{"compound": "anti-CdI2-type Ti2O", "method": "DFT (LDA)", "density of states within about 0.2 eV of the Fermi level [states/eV per atom]": 0.364, "mean Fermi velocity [10⁵ m/s]": 3.601}
{"compound": "Fr2MoCuI6", "space_group": "Fm-3m, no. 225", "method": "DFT-PBEsol", "remark": "not the ground state", "largest spin moment on one atom [μB]": 2.393}
{"compound": "β-HgS", "method": "DFT-HSE06", "volume [Å³ per atom]": 26.0, "observed": "volume = 25.05 Å³/atom (diffraction)"}
{"compound": "BiAsTe2S", "space_group": "P2/m, no. 10", "method": "rVV10", "energy of formation [eV per atom]": -0.19}